DFT results

formula  symmetry  measured  theory  result
Zr₃Te  Pm3̄m, No. 221  -  r²SCAN  density 7.61 g/cm³; energy above competing phases 198 meV/atom; cohesive energy 5.21 eV/atom; states at Fermi level 1.12 per eV per atom
ZrCuSiAs  P4/nmm, No. 129  -  r²SCAN  spin polarisation of the current, negative for the minority spin 0.0 %
SiO₂ (silica)  Cmc2₁, No. 36  SiO2 (phase not stated): band gap = 9.0 eV (300 K)  HSE  calculated band gap 7.70 eV
HfV2  I41/amd  HfV2 (Fd-3m): volume = 16.97 Å³/atom (diffraction)  r²SCAN  volume 16.8 Å³/atom